DFT results

ZnSiN2 [R-3m] by PET-OMat-S (machine-learned potential) => wavenumber of the lowest-lying optical phonon at the Brillouin zone centre (negative if imaginary) 85.22 cm⁻¹
Co$_2$SrCO [Fmmm, orthorhombic] by PBE => formation energy per atom -0.46 eV/atom
SnS [Pmn21] by LDA (remark: doubtful) => average volume per atom 23.1 Å3/atom; vs experimental value: SnS (Pnma): volume = 24.54 Å³/atom (diffraction)
AlInNSb [Cm, monoclinic] by PET-MAD-S 1.6 (machine-learned potential) (remark: doubtful: it includes the strain energy of another functional's geometry) => formation energy per atom -0.25 eV/atom
Ge$_2$SiN$_4$ [P2$_1$/m, monoclinic], -0.75% equibiaxial strain in (001) by LDA => calculated lowest direct bandgap 3.620 eV
ZrTiPTe$_2$, 2D sheet by WC => calculated VBM–CBM gap 0.00 eV
ordered In$_{0.5}$Ga$_{0.5}$S [P$\bar{6}$m2, hexagonal] by PBE+D4 => average electron effective mass 0.15 m_0
barium chloride (BaCl$_2$) [P$\bar{3}$m1, trigonal] by HSE06 => calculated lowest direct bandgap 6.265 eV
Ba3MgNb2O9 [P-3m1], -3.6% uniaxial strain along [0001] by SevenNet-l3i5 (machine-learned potential) => average volume per atom 14.0 Å3/atom; vs experimental value: unstrained Ba3MgNb2O9 (P-3m1): volume = 13.64 Å³/atom (diffraction)
PtSe2, sheet, +4% uniaxial strain in its plane, at right angles to a shortest lattice vector by LDA => energy relative to the unstrained structure 12.81 meV/atom, uniaxial stress (tension positive) 2.642 N/m
Mg$_3$Cd$_2$Se$_2$Te$_3$ [Cm, monoclinic] by r2SCAN => average volume per atom 31.4 Å3/atom
Cd$_2$As$_3$I [C2/c, monoclinic], +4.5% equibiaxial strain in (001) by PBEsol => lattice parameter a 8.786 Å, b 9.998 Å, unit-cell edge length c 7.736 Å, theoretical density 5.754 g/cm³, mean NN distance 2.625 Å, shortest bond length from As to its first coordination sphere 2.435 Å; vs experimental value: Cd2As3I (C2/c): a = 8.436, b = 9.594, c = 7.952 Å (diffraction structure refinement, on the paper's own axes)
EuGd$_2$O$_3$ [Imm2, orthorhombic], uniaxial ε_[100] = +4.5%, ε$_⊥$ = 0 by r2SCAN => calculated VBM–CBM gap 0.00 eV
OsMg$_2$H$_6$ [Fm$\bar{3}$m, cubic], -1% equibiaxial strain in (111) by PBEsol => energy relative to the unstrained structure 1.060 meV/atom, mean biaxial stress (tension positive) -1.907 GPa
TiWCSi [R3m] by r2SCAN => average volume per atom 13.1 Å3/atom
antimony sulfide (Sb$_2$S$_3$), 2D sheet, biaxial strain ε$_∥$ = -1% by PBEsol+D3 => wavenumber of the lowest-lying optical phonon at the Brillouin zone centre (negative if imaginary) 60.47 cm⁻¹